Computed values

| compound | space group | system | method | result | experimental value |
|---|---|---|---|---|---|
| PbSb2O6-type NiSb2O6 | - | - | GGA-PBE | largest spin moment on one atom 1.646 μB | NiSb2O6 (P42/mnm): ordered moment = 1.6 μB (for Ni, 1.5 K, neutron powder diffraction) |
| ZnGdPO | R-3m | +1% axial strain along [1-100] at fixed cross-section | GGA-PBEsol | largest spin moment on one atom 6.763 μB; energy relative to the unstrained cell 0.900 meV/atom; uniaxial stress, positive in tension 1.911 GPa | - |
| Cr2OSI2 | Pmm2 | at 1 GPa | DFT-LDA | largest spin moment on one atom 3.224 μB | - |
| TiBiAl2O6 | R3 | - | GGA-PBE | largest spin moment on one atom 1.039 μB | - |